Simulation summary

In2GaAlO6 [#187], uniaxial strain ε = +1.6% along [0001] by DFT-PBE (remark: doubtful) -> hole mass (harmonic mean over directions) 2.048 m_e
GaAl2As3 [P3m1], on the lattice of GaAl2P3 by HSE06@PBE -> calculated band gap 1.84 eV
LiMg14FeO16 [#123] by DFT-PBE -> largest spin moment on one atom 4.159 μB
InGaCuO4 [#160] by DFT-PBE -> lattice constant a 3.428 Å, lattice constant c 24.90 Å, density 6.136 g/cm³, mean distance to the nearest neighbour 1.998 Å, shortest distance from Cu to its first shell of neighbours 1.992 Å, longest distance from Cu to its first shell of neighbours 2.166 Å
Al4TeSe2S, sheet, in-plane uniaxial ε = +4%, ⊥ shortest lattice translation, other dimensions kept constant by PBE0@PBE -> calculated smallest direct gap 3.098 eV
MoCrB8 [#12], at 3 GPa by DFT-PBE -> density of states within about 0.2 eV of the Fermi level 0.103 states/eV per atom
H4ScNF4 [#140] by PBE+D3(BJ) -> mean electron effective mass 0.61 electron masses
MnFeNi [#107], uniaxial strain ε = +1.5% along [001] by DFT-PBE (remark: not the ground state) -> density of states within about 0.2 eV of the Fermi level 1.373 states/eV per atom, mean Fermi velocity 2.255 10⁵ m/s, spin polarisation near the Fermi level 48.47 %, largest spin moment on one atom 2.269 μB, energy relative to the unstrained cell 1.626 meV/atom, uniaxial stress, positive in tension 3.287 GPa
TiO2 [#152] by rigid-ion Morse (force field) -> volume 19.2 Å³ per atom [observed: TiO2 (P42/mnm): volume 10.41 Å³/atom (diffraction)]
InGaPAs [Pmm2] by DFT-PBE (remark: doubtful: the gap is so narrow that the bands may be crossed or inverted) -> calculated smallest direct gap 0.082 eV
15R-ZnS [#160], uniaxial strain ε = -1.2% along [11-20] by DFT-PBE -> volume 20.6 Å³ per atom [observed: unstrained ZnS (15-layer polytype, R3m): volume 19.85 Å³/atom (diffraction)]
Zr2TiN3 [#10] by PET-OMat-S (machine-learned potential) -> shear modulus (Hill average) 132.8 GPa, Young's modulus (Hill average) 336.3 GPa, Poisson's ratio (Hill average) 0.266, longitudinal speed of sound in a polycrystal 7.933 km/s, transverse speed of sound in a polycrystal 4.477 km/s, elastic Debye temperature 659.2 K